At the PET-MAD-S 1.6 (machine-learned potential) level, Ba$_2$OPo (space group P4/nmm) shows a VRH shear modulus G of 23.88 GPa, a modulus of elasticity (Hill average) of 59.59 GPa, a stiffness matrix element C11 of 66.02 GPa, a stiffness matrix element C12 of 42.48 GPa, a stiffness matrix element C13 of 14.15 GPa and a stiffness matrix element C33 of 81.27 GPa. According to PET-OMat-S (machine-learned potential), Pt2FePd5 (space group I4/mmm) has a VRH shear modulus G of 60.00 GPa, a modulus of elasticity (Hill average) of 158.8 GPa, a frequency of the highest optical mode at Γ in the computed cell of 226.1 1/cm, a ΔH$_{mix}$ relative to PtPd$_3$ (Pm-3m) and PtFe$_3$ (Pm-3m) of -40.09 meV atom⁻¹, a Poisson's ratio (Voigt–Reuss–Hill average) of 0.323 and a polycrystalline P-wave velocity of 4.119 km/s. According to GGA-PBEsol, NaSrTlCl$_6$ (space group P312) has a VRH shear modulus G of 5.96 GPa, a modulus of elasticity (Hill average) of 15.98 GPa, a stiffness matrix element C11 of 30.13 GPa, a stiffness matrix element C12 of 18.16 GPa and a stiffness matrix element C13 of 10.94 GPa. According to GGA-PBEsol, wurtzite indium monoarsenide (space group P6$_3$mc) has a VRH shear modulus G of 25.85 GPa, a modulus of elasticity (Hill average) of 67.11 GPa, a stiffness matrix element C11 of 92.71 GPa, a stiffness matrix element C12 of 41.52 GPa, a stiffness matrix element C13 of 30.42 GPa and a stiffness matrix element C33 of 108.2 GPa. In experiments on InAs (F-43m), the shear modulus is 29.5 GPa (isotropic average of measured elastic constants) and the Young's modulus is 76 GPa (polycrystal). According to r²SCAN, RbKS (space group F-43m) has a VRH shear modulus G of 8.21 GPa, a modulus of elasticity (Hill average) of 21.54 GPa, a stiffness matrix element C11 of 32.61 GPa, a stiffness matrix element C12 of 12.28 GPa and a stiffness matrix element C44 of 7.12 GPa. According to PET-MAD-S 1.6 (machine-learned potential), LaPdSi (space group P-6m2) has a VRH shear modulus G of 26.75 GPa, a modulus of elasticity (Hill average) of 72.38 GPa, a stiffness matrix element C11 of 133.9 GPa, a stiffness matrix element C12 of 90.34 GPa, a stiffness matrix element C13 of 56.38 GPa and a stiffness matrix element C33 of 93.85 GPa. According to MACE-MPA-0 (machine-learned potential), Ti$_2$TaNbN$_4$ (space group I4/mmm) has a VRH shear modulus G of 104.2 GPa, a modulus of elasticity (Hill average) of 277.5 GPa, a stiffness matrix element C11 of 575.6 GPa, a stiffness matrix element C12 of 121.1 GPa, a stiffness matrix element C13 of 118.5 GPa and a stiffness matrix element C33 of 599.4 GPa. According to EAM (force field), PtNi$_2$Co$_3$ (space group P4/mmm) has a VRH shear modulus G of 63.00 GPa, a modulus of elasticity (Hill average) of 169.5 GPa, a stiffness matrix element C11 of 280.6 GPa, a stiffness matrix element C12 of 110.5 GPa, a stiffness matrix element C13 of 163.8 GPa and a stiffness matrix element C33 of 209.9 GPa. At the PET-OMat-S (machine-learned potential) level, NaAlS$_2$ (space group P-3m1) shows a VRH shear modulus G of 35.25 GPa, a modulus of elasticity (Hill average) of 88.01 GPa, a stiffness matrix element C11 of 129.7 GPa, a stiffness matrix element C12 of 41.44 GPa, a stiffness matrix element C13 of 19.17 GPa and a stiffness matrix element C33 of 110.8 GPa. At the PET-OMat-S (machine-learned potential) level, VW2NbSi4 (space group Pmm2) (remark: doubtful: it relaxed to a cell whose proportions differ from the given one's by over 8%) shows a VRH shear modulus G of 43.53 GPa, a modulus of elasticity (Hill average) of 121.0 GPa, a Poisson's ratio (Voigt–Reuss–Hill average) of 0.390, a polycrystalline P-wave velocity of 5.276 km/s, a S-wave velocity of the polycrystalline material of 2.243 km/s and a θ$_D$ from the mean sound velocity of 306.3 K. At the PET-OMat-S (machine-learned potential) level, ZrSn$_2$C$_3$ (space group Imm2) shows a VRH shear modulus G of 51.14 GPa, a modulus of elasticity (Hill average) of 135.2 GPa, a Poisson's ratio (Voigt–Reuss–Hill average) of 0.322, a polycrystalline P-wave velocity of 5.662 km/s, a S-wave velocity of the polycrystalline material of 2.904 km/s and a θ$_D$ from the mean sound velocity of 379.3 K. At the EAM (force field) level, CoPt$_2$Pd$_2$ (space group I4mm) shows a VRH shear modulus G of 66.54 GPa, a modulus of elasticity (Hill average) of 183.3 GPa, a stiffness matrix element C11 of 361.1 GPa, a stiffness matrix element C12 of 179.2 GPa, a stiffness matrix element C13 of 220.1 GPa and a stiffness matrix element C33 of 283.2 GPa. According to GGA-PBEsol, Cs4PI (space group R-3m) has a VRH shear modulus G of 3.50 GPa, a modulus of elasticity (Hill average) of 9.22 GPa, a stiffness matrix element C11 of 13.51 GPa, a stiffness matrix element C12 of 6.85 GPa, a stiffness matrix element C13 of 5.82 GPa and a stiffness matrix element C33 of 11.73 GPa. At the SevenNet-0 (machine-learned potential) level, Mn$_2$CoSn$_3$ (space group Cmmm) shows a VRH shear modulus G of 34.68 GPa, a modulus of elasticity (Hill average) of 92.11 GPa, a Poisson's ratio (Voigt–Reuss–Hill average) of 0.328, a polycrystalline P-wave velocity of 4.164 km/s, a S-wave velocity of the polycrystalline material of 2.108 km/s and a θ$_D$ from the mean sound velocity of 265.5 K. At the GGA-PBEsol level, CsRbLiRhBr$_6$ (space group P3m1) shows a VRH shear modulus G of 5.39 GPa, a modulus of elasticity (Hill average) of 14.01 GPa, a frequency of the highest optical mode at Γ in the computed cell of 289.6 1/cm, a ΔH$_{mix}$ relative to Rb$_2$LiRhBr$_6$ (P-3m1) and Cs$_2$LiRhBr$_6$ (P-3m1) of 0.618 meV atom⁻¹ and a Poisson's ratio (Voigt–Reuss–Hill average) of 0.299. According to GGA-PBEsol, K4PdPtS4 (space group Cm) has a VRH shear modulus G of 15.14 GPa, a modulus of elasticity (Hill average) of 39.98 GPa, a frequency of the highest optical mode at Γ in the computed cell of 352.4 1/cm, a ΔH$_{mix}$ relative to K$_2$PdS$_2$ (Cmc21) and K$_2$PtS$_2$ (Cmc21) of 0.023 meV atom⁻¹, a Poisson's ratio (Voigt–Reuss–Hill average) of 0.320 and a polycrystalline P-wave velocity of 3.783 km/s. At the PET-OMat-S (machine-learned potential) level, YOs$_2$P$_2$ (space group I4/mmm) shows a VRH shear modulus G of 101.2 GPa, a modulus of elasticity (Hill average) of 253.1 GPa, a stiffness matrix element C11 of 339.8 GPa, a stiffness matrix element C12 of 132.2 GPa, a stiffness matrix element C13 of 83.75 GPa and a stiffness matrix element C33 of 265.0 GPa. At the PBEsol+U+D3(BJ)-ATM level, Cd$_6$ZrO$_8$ (space group Fm-3m) shows a VRH shear modulus G of 45.75 GPa, a modulus of elasticity (Hill average) of 123.0 GPa, a stiffness matrix element C11 of 194.5 GPa, a stiffness matrix element C12 of 100.7 GPa and a stiffness matrix element C44 of 44.99 GPa. At the MACE-MPA-0 (machine-learned potential) level, Zn$_2$Hf$_2$S$_5$O (space group P1) shows a VRH shear modulus G of 29.47 GPa, a modulus of elasticity (Hill average) of 74.98 GPa, a frequency of the highest optical mode at Γ in the computed cell of 631.9 1/cm, a Poisson's ratio (Voigt–Reuss–Hill average) of 0.272, a polycrystalline P-wave velocity of 4.101 km/s and a S-wave velocity of the polycrystalline material of 2.294 km/s. At the PET-MAD-S 1.6 (machine-learned potential) level, NaBiTe$_2$ (space group R3m) shows a VRH shear modulus G of 11.07 GPa, a modulus of elasticity (Hill average) of 29.32 GPa, a stiffness matrix element C11 of 48.72 GPa, a stiffness matrix element C12 of 16.88 GPa, a stiffness matrix element C13 of 16.34 GPa and a stiffness matrix element C33 of 54.17 GPa. According to PET-OMAD-S (machine-learned potential), Zr$_3$Pd$_4$Bi$_2$As$_2$ (space group I-42m) has a VRH shear modulus G of 33.20 GPa, a modulus of elasticity (Hill average) of 90.11 GPa, a stiffness matrix element C11 of 135.7 GPa, a stiffness matrix element C12 of 82.13 GPa, a stiffness matrix element C13 of 92.13 GPa and a stiffness matrix element C33 of 145.9 GPa. According to GGA-PBEsol, AgGa$_3$As$_2$Se$_2$ (space group P-4m2) has a VRH shear modulus G of 27.34 GPa, a modulus of elasticity (Hill average) of 71.78 GPa, a stiffness matrix element C11 of 108.4 GPa, a stiffness matrix element C12 of 30.16 GPa, a stiffness matrix element C13 of 51.07 GPa and a stiffness matrix element C33 of 93.92 GPa. According to HSE, Cd$_2$SnSiAs$_4$ (space group I-42m) has a VRH shear modulus G of 29.87 GPa, a modulus of elasticity (Hill average) of 77.02 GPa, a stiffness matrix element C11 of 83.60 GPa, a stiffness matrix element C12 of 48.57 GPa, a stiffness matrix element C13 of 47.20 GPa and a stiffness matrix element C33 of 96.09 GPa. At the GGA-PBEsol level, Ni$_3$Zn$_3$Ga (space group R-3m) shows a VRH shear modulus G of 49.75 GPa, a modulus of elasticity (Hill average) of 134.1 GPa, a stiffness matrix element C11 of 256.1 GPa, a stiffness matrix element C12 of 113.2 GPa, a stiffness matrix element C13 of 78.00 GPa and a stiffness matrix element C33 of 272.0 GPa. At the PET-OMat-S (machine-learned potential) level, CaIn$_2$PbI$_3$Br$_3$ (space group P1) shows a VRH shear modulus G of 5.13 GPa, a modulus of elasticity (Hill average) of 13.73 GPa, a frequency of the highest optical mode at Γ in the computed cell of 163.8 1/cm, a ΔH$_{mix}$ relative to CaIn$_2$PbBr$_6$ (R3) and CaIn$_2$PbI$_6$ (R3) of 5.562 meV atom⁻¹, a Poisson's ratio (Voigt–Reuss–Hill average) of 0.338 and a polycrystalline P-wave velocity of 2.194 km/s. According to PET-OMat-S (machine-learned potential), BiSc3In2N6 (space group P3m1) has a VRH shear modulus G of 102.2 GPa, a modulus of elasticity (Hill average) of 255.1 GPa, a stiffness matrix element C11 of 315.0 GPa, a stiffness matrix element C12 of 101.2 GPa, a stiffness matrix element C13 of 88.55 GPa and a stiffness matrix element C33 of 333.0 GPa. According to MACE-MPA-0 (machine-learned potential), Pd2Ga3 (space group P-3m1) has a VRH shear modulus G of 32.96 GPa, a modulus of elasticity (Hill average) of 89.27 GPa, a stiffness matrix element C11 of 139.1 GPa, a stiffness matrix element C12 of 73.36 GPa, a stiffness matrix element C13 of 78.01 GPa and a stiffness matrix element C33 of 193.9 GPa. At the PET-OMat-S (machine-learned potential) level, Ta$_3$MnRh$_4$ (space group I4/mmm) shows a VRH shear modulus G of 89.88 GPa, a modulus of elasticity (Hill average) of 236.1 GPa, a stiffness matrix element C11 of 325.6 GPa, a stiffness matrix element C12 of 112.4 GPa, a stiffness matrix element C13 of 170.1 GPa and a stiffness matrix element C33 of 356.8 GPa. According to PET-MAD-S 1.6 (machine-learned potential), W2IrPt (space group P4/mmm) has a VRH shear modulus G of 161.5 GPa, a modulus of elasticity (Hill average) of 408.0 GPa, a stiffness matrix element C11 of 436.5 GPa, a stiffness matrix element C12 of 271.0 GPa, a stiffness matrix element C13 of 160.8 GPa and a stiffness matrix element C33 of 525.5 GPa. According to PET-OMAD-S (machine-learned potential), MgCu$_4$P$_2$ (space group P4$_2$/mnm) has a VRH shear modulus G of 36.68 GPa, a modulus of elasticity (Hill average) of 99.61 GPa, a stiffness matrix element C11 of 174.3 GPa, a stiffness matrix element C12 of 88.76 GPa, a stiffness matrix element C13 of 92.03 GPa and a stiffness matrix element C33 of 157.2 GPa. At the MACE-MPA-0 (machine-learned potential) level, HfVW$_2$ (space group Cmmm) shows a VRH shear modulus G of 71.43 GPa, a modulus of elasticity (Hill average) of 194.4 GPa, a Poisson's ratio (Voigt–Reuss–Hill average) of 0.360, a polycrystalline P-wave velocity of 4.707 km/s, a S-wave velocity of the polycrystalline material of 2.198 km/s and a θ$_D$ from the mean sound velocity of 287.9 K. At the EAM (force field) level, FePtCu$_2$ (space group P4mm) shows a VRH shear modulus G of 42.45 GPa, a modulus of elasticity (Hill average) of 114.9 GPa, a stiffness matrix element C11 of 197.7 GPa, a stiffness matrix element C12 of 80.93 GPa, a stiffness matrix element C13 of 122.1 GPa and a stiffness matrix element C33 of 137.5 GPa.